α-GeTe (R3m, rhombohedral), 1 GPa; GGA-PBE; volume: 27.2 Å³ per atom [experimental value: GeTe (Fm-3m) at ambient pressure: volume = 27.16 Å³/atom (diffraction)]
Na4HI3 (Pm-3m, cubic); GGA-PBEsol (remark: doubtful); hole mass (harmonic mean over directions): 2.049 m_e
3C-AlN; LAK; volume: 10.5 Å³ per atom [experimental value: AlN (P63mc): volume = 10.43 Å³/atom (diffraction)]
rock-salt HfC (Fm-3m, cubic); GGA-PBE; density of states within about 0.2 eV of the Fermi level: 0.137 states/eV per atom
alpha-Pt2Si; GGA-PBEsol; density of states within about 0.2 eV of the Fermi level: 0.249 states/eV per atom; mean Fermi velocity: 10.55 10⁵ m/s; Drude plasma energy (mean over directions): 7.264 eV; Drude plasma energy (in the basal plane): 6.076 eV; Drude plasma energy (along c): 9.190 eV; resistivity times mean free path, ρλ (mean over directions): 10.72 10⁻¹⁶ Ω m²
HfSiC2 (P-4m2, tetragonal); LDA; volume: 12.7 Å³ per atom
rock-salt AgCl (Fm-3m); SCAN; volume: 20.9 Å³ per atom [experimental value: volume = 21.33 Å³/atom (diffraction)]
TiWRuAg (P4mm, tetragonal); MACE-MPA-0 (machine-learned potential) (remark: doubtful: it relaxed to a cell whose proportions differ from the given one's by over 8%; without LO-TO splitting); highest zone-center phonon frequency: 207 cm⁻¹
B2 ScRu (Pm-3m, cubic); r²SCAN; volume: 16.3 Å³ per atom [experimental value: volume = 16.43 Å³/atom (diffraction)]
Ni3Si (Pm-3m, cubic), -0.8% [110] uniaxial strain; GGA-PBEsol; volume: 10.3 Å³ per atom
K2PdBr4 (P4/mmm); SCAN (remark: doubtful); hole mass (harmonic mean over directions): 3.356 m_e
α-quartz SiO2 (P3121), at 8 GPa; HSE06@PBE; calculated band gap: 8.22 eV [experimental value: SiO2 (quartz, P3121) at ambient pressure: band gap = 9.0 eV (approximate)]
CsK3H4 (Pm-3m, cubic); r2SCAN+D3(BJ); mean electron effective mass: 0.53 electron masses
c-BN, under biaxial strain of -1.5% in the (001) plane; PBEsol on HSE06 bands with spin–orbit coupling; electron mobility at 300 K (mean over directions): 1407 cm²/(V s); electron mobility at 300 K (in the strained plane, on average): 1207 cm²/(V s); electron mobility at 300 K (normal to the strained plane): 1806 cm²/(V s); hole mobility at 300 K (mean over directions): 577.0 cm²/(V s); hole mobility at 300 K (in the strained plane, on average): 544.1 cm²/(V s) [experimental value: unstrained BN (cubic, F-43m): electron mobility = 200 cm²/(V s) (300 K), hole mobility = 500 cm²/(V s) (300 K)]
Al2BAs3 (I-4m2, tetragonal), under biaxial strain of -1.5% in the (110) plane; LDA; calculated band gap: 0.51 eV
AgCuGe2 (P-3m1, trigonal), cell parameters taken from AgCuSn2; WC; density of states within about 0.2 eV of the Fermi level: 0.395 states/eV per atom; mean Fermi velocity: 8.158 10⁵ m/s